DFT results

## HgSe2TeZn2 (P3m1)
DFT-HSE06 results
lattice parameter a: 4.249 angstrom
unit cell dimension c: 10.39 angstrom
crystal density: 6.305 g/cm^3
average nearest-neighbour interatomic distance: 2.520 angstrom
shortest nearest-neighbor distance: 2.457 angstrom

## C4HfSiTi6 (P-6m2)
DFT-r2SCAN results
lattice parameter a: 3.073 angstrom
unit cell dimension c: 18.82 angstrom

## InVO4 (Cmcm)
DFT-r2SCAN results
lattice parameter a: 5.756 angstrom
lattice parameter b: 8.518 angstrom
unit cell dimension c: 6.661 angstrom
crystal density: 4.673 g/cm^3
average nearest-neighbour interatomic distance: 1.781 angstrom
avg. distance from In to its 6 NNs: 2.169 angstrom
experiment: a = 5.765, b = 8.542, c = 6.592 Å (on the paper's own axes); InVO4 (phase not stated): density 4.61 g/cm³ (crystalline phase)

## CoMo4Ta5 (P4/mmm)
DFT-r2SCAN results
lattice parameter a: 3.199 angstrom
unit cell dimension c: 15.79 angstrom
crystal density: 13.85 g/cm^3
average nearest-neighbour interatomic distance: 2.750 angstrom
shortest nearest-neighbor distance: 2.707 angstrom

## Bi2CaO6Ti (R3)
DFT-r2SCAN results
lattice parameter a: 5.799 angstrom
unit cell dimension c: 14.52 angstrom

## Ga3PSb2 (P3m1)
DFT-PBEsol results
lattice parameter a: 4.168 angstrom
unit cell dimension c: 10.23 angstrom
crystal density: 5.219 g/cm^3
average nearest-neighbour interatomic distance: 2.497 angstrom
shortest nearest-neighbor distance: 2.354 angstrom

## Au8Ti (I4/mmm), Cu_{Au} defect (next to 11 Au and 1 Ti), 1 in every 24 substituted
DFT-r2SCAN results
lattice parameter a: 8.892 angstrom
unit cell dimension c: 3.915 angstrom
average distance from the dopant site to its 12 nearest neighbors: 2.875 angstrom
change in cell volume per atom: -1.118 %

## CuGa2LiSe4 (I-42m), Te_{Se} defect, 5% Te doping
DFT-HSE06 results
lattice parameter a: 5.568 angstrom
unit cell dimension c: 11.77 angstrom
average distance from the dopant site to its 4 nearest neighbors: 2.602 angstrom
change in cell volume per atom: 1.222 %

## CaPt3Si (I4mm)
DFT-r2SCAN results
lattice parameter a: 4.051 angstrom
unit cell dimension c: 10.84 angstrom
crystal density: 12.21 g/cm^3
average nearest-neighbour interatomic distance: 2.447 angstrom
shortest nearest-neighbor distance: 2.249 angstrom

## tetragonal triuranium silicide
DFT-r2SCAN results
lattice parameter a: 5.954 angstrom
unit cell dimension c: 8.542 angstrom
crystal density: 16.28 g/cm^3
average nearest-neighbour interatomic distance: 2.860 angstrom
shortest nearest-neighbor distance: 2.821 angstrom
experiment: a = 6.017, c = 8.679 Å (body-centered tetragonal, X-ray diffraction), density 15.58 g/cm³ (ε, body-centred tetragonal, theoretical density)

## Ba3OSi (Imma), N_{Si} defect, 1 in every 6 substituted
DFT-r2SCAN results
lattice parameter a: 7.638 angstrom
lattice parameter b: 10.65 angstrom
unit cell dimension c: 7.365 angstrom
average distance from the dopant site to its 5 nearest neighbors: 2.796 angstrom
change in cell volume per atom: -2.942 %

## MnS6Te2 (C2/m)
r²SCAN+rVV10 results
lattice parameter a: 11.76 angstrom
lattice parameter b: 3.621 angstrom
unit cell dimension c: 10.65 angstrom

## BaIrGa2 (P63/mmc)
DFT-r2SCAN results
lattice parameter a: 4.307 angstrom
unit cell dimension c: 11.81 angstrom

## NbW7 (R-3m)
DFT-r2SCAN results
lattice parameter a: 9.002 angstrom
unit cell dimension c: 11.02 angstrom

## C4Si3Ti (P3m1), substitutional vanadium impurity at the Ti site (site 1 of 2), 12.5% V doping
DFT-r2SCAN results
lattice parameter a: 3.123 angstrom
unit cell dimension c: 20.73 angstrom
average distance from the dopant site to its 4 nearest neighbors: 1.917 angstrom
change in cell volume per atom: -0.454 %

## Ag2CaSr2 (P4/mbm)
DFT-PBEsol results
lattice parameter a: 8.255 angstrom
unit cell dimension c: 4.585 angstrom

## CdHgTe2 (P3121)
DFT-r2SCAN results
lattice parameter a: 4.608 angstrom
unit cell dimension c: 21.07 angstrom

## Pt5S4Se5Te (P3m1), In substituting for Pt (site 3 of 5), 1 in 15
r²SCAN+D3(BJ) results
lattice parameter a: 3.699 angstrom
unit cell dimension c: 25.82 angstrom
average distance from the dopant site to its 6 nearest neighbors: 2.684 angstrom
change in cell volume per atom: -0.047 %

## MoN4Nb2Zr (P3m1)
DFT-r2SCAN results
lattice parameter a: 2.991 angstrom
unit cell dimension c: 11.15 angstrom

## tetragonal yttrium oxychloride (P4/nmm)
DFT-r2SCAN results
lattice parameter a: 3.892 angstrom
unit cell dimension c: 6.695 angstrom
experiment: a = 3.903, c = 6.597 Å (PbFCl type)

## Cd2Hg3ZnSe6 (P3m1)
DFT-r2SCAN results
lattice parameter a: 4.291 angstrom
unit cell dimension c: 21.20 angstrom

## BiSeBr (bismuth selenobromide), Sb_{Se} defect in a sheet, 1 in every 12 substituted
DFT-r2SCAN results
lattice parameter a: 4.155 angstrom
z_max − z_min of the atomic positions: 3.876 angstrom
average distance from the dopant site to its 3 nearest neighbors: 3.035 angstrom
ΔA_atom/A_atom: 0.046 %

## Cs2CoS2F (P-3m1), K substituting for Cs, 1 in 8
DFT-r2SCAN results
lattice parameter a: 3.656 angstrom
unit cell dimension c: 11.22 angstrom
average distance from the dopant site to its 3 nearest neighbors: 2.642 angstrom
change in cell volume per atom: -2.092 %

## V2RhC (R3m)
DFT-r2SCAN results
lattice parameter a: 2.858 angstrom
unit cell dimension c: 19.35 angstrom
crystal density: 7.891 g/cm^3
average nearest-neighbour interatomic distance: 2.162 angstrom
shortest nearest-neighbor distance: 2.002 angstrom